Simulation summary

Within r2SCAN+D3(BJ)-ATM, TaAsP [#2] is found to have an average volume per atom of 16.9 A^3/atom.

Within r2SCANh, RbAgSe [#129] is found to have an average volume per atom of 28.2 A^3/atom.

PdAg [Fd-3m] was studied in PBEsol+DMFT, where its calculated band-gap energy equals 0.00 eV.

In experiments on unstrained VPd3 (I4/mmm), the volume is 14.34 Å³/atom (diffraction). Within r2SCAN, TiAl3-type VPd$_3$ (-1% biaxial strain parallel to (001)) is found to have an average volume per atom of 14.3 A^3/atom.

ZnIn3SbTe4 [P1] was studied in r2SCAN, where its enthalpy of formation equals -0.44 eV/atom.

Within PET-OMat-S (machine-learned potential), Zr$_2$Pt$_2$GaBi [#122] (remark: without LO-TO splitting) is found to have a maximum zone-center phonon frequency (no LO-TO splitting) of 220 cm-1.

Within PBEsol, IrPtCu$_2$ [#99] is found to have a directionally averaged resistivity–mean free path product of 7.785 10⁻¹⁶ Ω m², a resistivity–mean free path product in the basal plane of 6.655 10⁻¹⁶ Ω m², a ρλ figure of merit for c-axis transport of 11.79 10⁻¹⁶ Ω m², a Poisson's ratio (Voigt–Reuss–Hill average) of 0.327, a longitudinal wave velocity of the polycrystalline aggregate of 4.671 km s⁻¹ and a v$_t$ (polycrystal) of 2.370 km s⁻¹.

In$_2$Ga$_3$P$_3$As$_2$ [#160] was studied in r2SCAN (remark: without LO-TO splitting), where its maximum zone-center phonon frequency (no LO-TO splitting) equals 369 cm-1.

Zn$_2$SnSiO$_6$ [#146] (+3.6% biaxial strain parallel to (11-20)) was studied in CHGNet 0.3.0+D3(BJ) (machine-learned potential), where its average volume per atom equals 10.4 A^3/atom.

When Si2N2O (Cmc21) is measured, a = 8.891, b = 5.478, c = 4.83 Å (diffraction, on the paper's own axes). When unstrained Si2N2O (sinoite, Cmc21) is measured, the density is 2.84 g/cm³. Within r2SCAN, sinoite (disilicon dinitride oxide) (-0.8% biaxial strain parallel to (100)) is found to have a lattice constant a of 8.913 Å, a cell parameter along the b axis of 5.457 Å, a cell length c of 4.817 Å, a mass density of 2.840 g/cm3, a mean NN distance of 1.661 Å and a d$_{min}$(Si–first shell) of 1.625 Å.

Sr2AlAu [Amm2] was studied in HSE06, where its calculated band-gap energy equals 0.00 eV.

LiClF2 [P63/mmc] was studied in PET-MAD-S 1.6 (machine-learned potential) (remark: doubtful: the cell is unstable against strain in DFT), where its single-crystal elastic constant C11 equals 51.53 GPa, its single-crystal elastic constant C12 equals 15.33 GPa, its single-crystal elastic constant C13 equals 21.12 GPa, its single-crystal elastic constant C33 equals 163.3 GPa and its single-crystal elastic constant C44 equals -9.52 GPa.

Within PBEsol on HSE06 bands + SOC, InAlAsSb [#25] (under 0.5 GPa pressure) is found to have a spherically averaged electron mobility μ$_n$ (300 K) of 3310 cm²/Vs and a μ$_p$ at room temperature (isotropic average) of 673.6 cm²/Vs.

KHI$_2$ [#194] was studied in r2SCAN, where its average volume per atom equals 46.0 A^3/atom.

In experiments on FePd3 (Cu3Au type, Pm-3m), the ordered moment is 2.72 μB (for Fe, ordered state). FePd$_3$ [#139] was studied in LDA, where its DOS near E$_F$ (about ±0.2 eV) equals 0.854 states/eV per atom, its average Fermi velocity equals 2.747 10⁵ m/s, its spin polarization near the Fermi level equals -43.67 % and its maximum atom-resolved spin moment equals 3.137 Bohr magnetons.

Within PBEsol, HfTiSi$_2$O$_8$ [#119] is found to have a v$_t$ (polycrystal) of 4.451 km s⁻¹ and a Debye temperature Θ$_D$ from the average sound velocity of 681.5 K.

Within r2SCAN, NbSi$_3$C$_4$ [#156] is found to have an average volume per atom of 11.3 A^3/atom.

Within MACE-MPA-0 (machine-learned potential), Sn$_5$Si$_2$C [#35] (remark: doubtful: it relaxed to a cell whose proportions differ from the given one's by over 8%) is found to have a bulk modulus of 55 GPa.

Within PET-OMAD-S (machine-learned potential), ordered AlP$_{0.75}$Sb$_{0.25}$ [#38] (-1.2% [100] uniaxial strain) is found to have an energy relative to the unstrained structure of 0.865 meV per atom and a stress along the uniaxial loading direction (positive for tension) of -1.026 GPa.

ordered Ga$_{0.5}$Al$_{0.5}$P [#122] was studied in PBEsol, where its enthalpy of formation equals -0.49 eV/atom.

Li$_2$AlGaI$_8$ [#5] (+1.5% [001] uniaxial strain, lateral dimensions fixed) was studied in r2SCAN, where its energy relative to the unstrained structure equals 0.256 meV per atom and its stress along the uniaxial loading direction (positive for tension) equals 0.128 GPa.

Within PBEsol+DMFT, PbFeO$_3$ [#221] is found to have a long-time d-shell moment in the paramagnet (maximum over sites) of 3.760 Bohr magnetons and a largest equal-time local magnetic moment of any d shell of 3.925 Bohr magnetons.

Within rVV10, SbOCl2Br [C2/m] is found to have a lowest zone-center optical phonon frequency (negative if imaginary) of 34.97 cm-1.

Within GFN1-xTB (tight binding), ordered Sn$_{0.25}$Si$_{0.75}$ [#8] is found to have an average volume per atom of 24.1 A^3/atom.